First-principles data

GGA-PBEsol run on rutile VO2 (P42/mnm) finished: volume = 9.6 Å³/atom; vs observed: volume 9.77 Å³/atom (diffraction)